## tetragonal ordered Y2Mg0.5Zn0.5 (P4/mmm, tetragonal)
DFT (LDA) results
V/N: 25.5 Å^3/atom

## In3Al2P3As2 (R3m), at 1.5 GPa
PET-OMat-S (machine-learned potential) results
lowest q = 0 optical phonon frequency ν_opt (minus sign if imaginary): 36.68 cm^-1

## rhombohedral Al9LaSr2 (R-3m, rhombohedral)
OFR2 results
remark: doubtful: it includes the strain energy of another functional's geometry
ΔE_f: -0.31 eV/atom

## rhombohedral SnHf2N (R-3m, rhombohedral)
DFT (PBEsol) results
elastic stiffness coefficient c13: 107.7 GPa
elastic stiffness coefficient c33: 249.2 GPa
elastic stiffness coefficient c44: 26.21 GPa
ν_VRH: 0.361
longitudinal sound speed in the polycrystalline material: 4.208 km/s
polycrystalline transverse sound velocity: 1.965 km/s

## tetragonal Au2Sr2GeSi (P4mm, tetragonal)
revTPSS results
DOS within ~0.2 eV of E_F: 0.555 states/eV per atom

## hexagonal ScLaO3 (P6_3/mmc, hexagonal)
hybrid DFT (HSE06) results
computed smallest direct gap: 5.018 eV
experiment: ScLaO3 (Pnma): band gap 6.0 eV (onset of optical conductivity)

## tetragonal BiSbOS2 (P4/nmm, tetragonal)
r2SCANh results
computed smallest direct gap: 0.686 eV

## rhombohedral GaAg2NaCl6 (R3, rhombohedral), constrained to the NaAg2InCl6 lattice
DFT (PBEsol) results
lowest q = 0 optical phonon frequency ν_opt (minus sign if imaginary): 33.12 cm^-1

## monoclinic GaRbCs2F6 (C2/m, monoclinic)
PET-MAD-S 1.6+D3(BJ) (machine-learned potential) results
V/N: 18.9 Å^3/atom

## monoclinic SnCuLaS3 (P2_1/m, monoclinic), under biaxial strain of +2% in the (001) plane, other dimensions fixed
DFT (PBEsol) results
remark: without LO-TO splitting
highest-frequency Γ mode without LO–TO splitting: 278 cm^-1

## tetragonal CuHfSc2 (P4/mmm, tetragonal), +1% strain along the [001] axis, no transverse cell relaxation
DFT (r2SCAN) results
DOS within ~0.2 eV of E_F: 1.028 states/eV per atom
average Fermi velocity: 2.821 10⁵ m/s
elastic strain energy: 0.786 meV/atom
uniaxial stress (+ tensile, − compressive): 1.301 GPa

## orthorhombic ordered MoSi0.5Ge0.5 (Cmmm, orthorhombic), constrained to the Ti2SiGe lattice
WC results
DOS within ~0.2 eV of E_F: 0.955 states/eV per atom
average Fermi velocity: 4.309 10⁵ m/s